Calculated properties

Cs2SnGeBr4Cl2 [Pmmm] by PET-OMat-S (machine-learned potential) -> volume per atom 36.7 Å³/atom
MgCdZn2O4 [Pm] by PW91 -> volume per atom 13.2 Å³/atom
K2Sb2HfS6 [P-3] by GGA-PBEsol -> volume per atom 26.3 Å³/atom
Zn2CdMgS4 [Cm] by r2SCAN meta-GGA -> volume per atom 21.7 Å³/atom
Ru3Co [C2/m] by GGA-PBEsol -> volume per atom 12.5 Å³/atom
Ti2ScN3 [Immm] by PET-OMAD-S (machine-learned potential) -> volume per atom 9.8 Å³/atom
TiVGe2 [Imm2] by GGA-PBEsol -> volume per atom 14.9 Å³/atom
Mo2GeSi3 [Amm2] by GGA-PBEsol -> volume per atom 13.6 Å³/atom
rhombohedral LaAlO3 [R-3c] by MACE-MPA-0+D3(BJ) (machine-learned potential) -> volume per atom 10.9 Å³/atom [measured: volume 11.05 Å³/atom (diffraction)]
BaSrRuSnO6 [I-4] by SevenNet-0 (machine-learned potential) -> volume per atom 13.8 Å³/atom
GeBi2Te4 [R3m] by rev-vdW-DF2 -> volume per atom 32.5 Å³/atom [measured: GeBi2Te4 (R-3m): volume 29.61 Å³/atom (diffraction)]
VTiO3 [R3c] by PET-OMat-S (machine-learned potential) -> volume per atom 10.9 Å³/atom
Ge4SnSiN8 [R3m] by GGA-PBE -> volume per atom 10.5 Å³/atom
AlGaP2 [P-4m2] by DFT-LDA -> volume per atom 19.9 Å³/atom
L12 Pd3Ag by DFT-LDA -> volume per atom 14.6 Å³/atom
ZnSrBaTeO6 [F-43m] by GGA-PBE -> volume per atom 14.1 Å³/atom
Pb2TeS [R-3m] by PET-MAD-S 1.6 (machine-learned potential) -> volume per atom 30.8 Å³/atom
BaTe2O6 [Cmcm] by r2SCAN meta-GGA -> volume per atom 14.7 Å³/atom
SnZrO4 [P21/c] by DFT-LDA -> volume per atom 11.1 Å³/atom
SrTeO3 (strontium tellurite) [P21/m] by GGA-PBEsol -> volume per atom 16.2 Å³/atom [measured: SrTeO3 (C2): volume 17.89 Å³/atom (295 K, diffraction)]
SnVS4 [P2/m] by PBE+D3(BJ) -> volume per atom 19.5 Å³/atom
PdSeS [P21/c] by GGA-PBEsol -> volume per atom 19.5 Å³/atom
Sn3SiGe2 [Imm2] by GFN1-xTB (tight binding) -> volume per atom 28.1 Å³/atom
SnSiO4 [Pmn21] by rigid-ion Morse (force field) -> volume per atom 10.1 Å³/atom